Calculations on YFeSi$_2$ (space group P2$_1$/m, No. 11) with r2SCAN meta-GGA (remark: With all its spins parallel, the crystal lies 401 meV per spin above this order in r2SCAN, which is far more than in the model. So its spins don't follow the model, and none of these values can be relied on) yield a paramagnetic Curie temperature θ$_p$ of -168 K. Calculations on C$_{12}$H$_{14}$N$_6$Ni (space group P-1, No. 2) with r2SCAN+rVV10 yield a Ni-site V$_{zz}$ of -5.77 ×10²¹ V/m², a Ni quadrupolar asymmetry parameter η$_Q$ of 0.11, a Ni quadrupolar coupling magnitude of 22.6 MHz and a frequency of the uppermost Ni NQR line of 11.3 MHz. With r2SCAN meta-GGA, we obtain for Y$_3$NiGa$_2$Al$_3$ (space group P-62m, No. 189) a volume per atom of 19.4 Å^3/atom. Calculations on Er$_2$RhSi$_3$ (space group P6$_3$/mmc, No. 194) with r2SCAN meta-GGA yield a N(E$_F$) of 0.25 per eV per atom. Calculations on Ba$_4$Au$_3$Ga (space group Pmm2, No. 25) with r2SCAN meta-GGA yield a Fermi-level density of states g(E$_F$) in the presence of SOC of 0.63 per eV per atom. Calculations on Mg$_4$Ni (space group Ibam, No. 72) with r2SCAN meta-GGA yield a reflectivity for light of wavelength 450 nm of 75 %, a reflectivity for light of wavelength 550 nm of 71 %, a reflectivity for light of wavelength 633 nm of 74 % and a reflectivity for light of wavelength 650 nm of 74 %. Calculations on AgBiIn$_4$S$_8$ (space group R3m, No. 160) with r2SCAN with spin–orbit coupling yield a r2SCAN gap with SOC of 0.33 eV. Calculations on Mn2RhZn (space group F-43m) with r2SCAN meta-GGA yield an enthalpy of formation of -0.32 eV per atom. Calculations on NiF3 (space group C2) with r2SCAN+U yield a VB effective density of states at 300 K of 8.7e+19 cm⁻³, a separation of the two highest valence bands in the VBM spin channel of 0.42 eV and an absolute energy difference between the majority- and minority-spin VBMs of 0.57 eV. Calculations on 6H-perovskite Ba$_3$GdRu$_2$O$_9$ with r2SCAN meta-GGA yield an E_above_hull of 0.0 meV/atom, an atomization energy per atom of 5.71 eV per atom and a mass density of 6.83 g/cm³. Calculations on Ti2VB2 (space group P4/mbm) with r2SCAN meta-GGA yield a first-neighbor distance r(B–B) of 1.79 angstrom, a d$_{NN}$(Ti–B) of 2.37 angstrom and a d$_{NN}$(V–B) of 2.42 angstrom. With r2SCAN meta-GGA, we obtain for Ba$_2$LaSbO$_6$ (space group Fm-3m, No. 225) a d$_{NN}$(Sb–O) of 1.99 angstrom, a d$_{NN}$(La–O) of 2.34 angstrom and a d$_{NN}$(Ba–O) of 3.07 angstrom. With HSE06 hybrid DFT, we obtain for NaPTeO$_5$ (space group P-1, No. 2) a theoretical lowest direct bandgap of 5.19 eV, a theoretical band gap including spin-orbit coupling of 5.03 eV and a theoretical direct gap E$_g$,dir with spin-orbit coupling included of 5.13 eV. In experiments on it, the band gap is 3.83 eV (powder, 298 K, UV-vis-NIR diffuse reflectance). Calculations on Pt3O4 (space group Pm-3n) with r2SCAN meta-GGA yield a plasma frequency ω$_p$ of 3.36 eV, a r.m.s. Fermi speed of 3.01 ×10⁵ m/s and a ρλ of 16.6 ×10⁻¹⁶ Ω m². Calculations on K2Na3InO4 (space group Pnnm) with r2SCAN with spin–orbit coupling yield a spin-splitting energy ΔE (VB) of 0.00 meV, a valence-band spin-splitting coefficient α of 0.00 eV Å, a spin splitting Δ$_{CB}$ of 0.00 meV and a k-linear conduction-band spin-splitting coefficient of 0.00 eV Å. Calculations on MnNi2Pd9 (space group P4/mmm) with r2SCAN meta-GGA yield a 3d-projected local density of states at the Fermi level per eV per manganese atom of 0.15, a 3d-projected local density of states at the Fermi level per eV per nickel atom of 1.92 and a 4d-projected local density of states at the Fermi level per eV per palladium atom of 0.85. Calculations on PaHf$_2$Se$_6$ (space group C2/m, No. 12) with r2SCAN+rVV10 yield a Hf-site V$_{zz}$ of -4.98 ×10²¹ V/m², a Hf quadrupolar asymmetry parameter η$_Q$ of 0.41, a Hf quadrupolar coupling magnitude of 406 MHz and a frequency of the uppermost Hf NQR line of 85.5 MHz. Calculations on Rh$_5$Sn (space group Cmmm, No. 65) with r2SCAN meta-GGA (remark: metallic, and in good metals electrons carry most of the heat) yield a B/G of 2.36, a longitudinal speed of sound of 5.61 km/s, a shear wave velocity of 2.92 km/s, an average elastic wave velocity v$_m$ of 3.27 km/s, a Θ$_D$ of 398 K and a theoretical minimum κ$_L$ of 1.1 W/(m·K). With r2SCAN meta-GGA, we obtain for SrPd$_2$Sb$_2$ (space group P4/nmm, No. 129) an interband ε$_2$ at 3 eV of 6.9 and an interband ε$_2$ at 5 eV of 7.2. With r2SCAN meta-GGA, we obtain for Pu$_2$RhCu$_3$ (space group R-3m, No. 166) a number of 6d electrons per plutonium atom in filled states of 2.5, a band center ε_6d − E$_F$ of occupied Pu states of -2.95 eV, a number of 5f electrons per plutonium atom in filled states of 5.5, a band center ε_5f − E$_F$ of occupied Pu states of -0.97 eV, a number of 4d electrons per rhodium atom in filled states of 8.3 and a band center ε_4d − E$_F$ of occupied Rh states of -2.83 eV. With r2SCAN meta-GGA, we obtain for ScAu$_2$Ga (space group P6$_3$/mmc, No. 194) a mean Bader effective charge Q$_B$ of Sc of 1.70 e, a mean Bader effective charge Q$_B$ of Au of -1.07 e and a mean Bader effective charge Q$_B$ of Ga of 0.43 e. Calculations on LiCeSi$_2$ (space group Pnma, No. 62) with r2SCAN meta-GGA yield a mean Bader effective charge Q$_B$ of Li of 0.85 e, a mean Bader effective charge Q$_B$ of Ce of 1.39 e and a mean Bader effective charge Q$_B$ of Si of -1.12 e. With r2SCAN meta-GGA, we obtain for Ba$_3$Ga$_2$Ge$_4$ (space group C2/m, No. 12) a theoretical band gap of 0.00 eV. With r2SCAN shifted to the HSE06 gap, we obtain for Na$_5$CoO$_2$Te (space group P4/mmm, No. 123) a long-wavelength refractive index of 1.90, a high-frequency dielectric constant of 3.63, a real refractive index (589 nm) of 2.02, a long-wavelength refractive-index anisotropy of 0.065, a birefringence (λ = 589 nm) of 0.137 and an absorption threshold for vertical transitions at α = 1 μm⁻¹ of 2.59 eV. With r2SCAN meta-GGA, we obtain for AgCuF6 (space group R-3) a m$_e$* in the ab plane of 4.0 m_e and an electron mass parallel to the c-axis of 1.5 m_e. Calculations on HfTiAs (space group I4/mmm, No. 139) with r2SCAN meta-GGA yield an average Bader volume of Hf of 16.1 Å³, an average Bader volume of Ti of 12.3 Å³ and an average Bader volume of As of 23.2 Å³. With r2SCAN meta-GGA, we obtain for CaLa$_6$Mg$_5$ (space group Cmmm, No. 65) an interband ε$_2$ at 0.5 eV of 57, an interband ε$_2$ at 0.75 eV of 38, an interband ε$_2$ at 1 eV of 37, an interband ε$_2$ at 1.25 eV of 35, an interband ε$_2$ at 1.5 eV of 30 and an interband ε$_2$ at 2 eV of 16. Calculations on Li$_2$CaP$_2$O$_7$ (space group R32, No. 155) with r2SCAN shifted to the HSE06 gap yield an absorption threshold for vertical transitions at α = 1 μm⁻¹ of 7.68 eV, a theoretical absorption onset relative to the band gap of 0.75 eV, an absorption threshold for vertical transitions at α = 10 μm⁻¹ of 8.78 eV, a direct-transition absorption coefficient α(589 nm) of 0.00 per μm and a theoretical maximum power conversion efficiency of a 0.5 μm thick solar cell from direct absorption of 0.0 %. With r2SCAN meta-GGA, we obtain for pyrite-type CdSe$_2$ an electronic band gap at the r2SCAN level without SOC of 1.03 eV. Calculations on Rb$_2$VO(P$_2$O$_7$) (space group Pnma, No. 62) with r2SCAN+U yield an average electron effective mass of 15.00 m_e. Calculations on Nb$_6$PtIn (space group Pm-3, No. 200) with r2SCAN meta-GGA yield a C11 of 318 GPa, a C12 of 121 GPa and a C44 of 58.4 GPa. With r2SCAN meta-GGA, we obtain for LiSc(BH$_4$)$_4$ (space group Ccc2, No. 37) a bandgap pressure coefficient α$_P$ of -132 meV/GPa, a theoretical volume deformation potential of the band gap a$_V$ of 1.45 eV, a theoretical rate of change of the minimum vertical gap with the natural logarithm of volume of 1.43 eV and a B of 11.0 GPa.